Simulation summary

Crystal	Symmetry	System	Theory	Result	measured
BaCoOSe	Cmcm	-	PBE	volume per atom 21 Å^3/atom	-
orthorhombic BC2N	Pmm2, #25	(100) in-plane biaxial strain of -1.5%	PBE	strain energy 8.888 meV atom⁻¹; mean in-plane stress (negative in compression) -15.92 GPa	-
4H-SiC	P63mc	at 4 GPa	PET-MAD-S 1.6+D3(BJ) (machine-learned potential)	volume per atom 10 Å^3/atom	SiC (R3m) at ambient pressure: volume 10.36 Å³/atom (diffraction)
hexagonal GST-225	P-3m1, #164	-	rev-vdW-DF2	calculated bandgap 0.2 eV	optical gap 0.5 eV (hexagonal)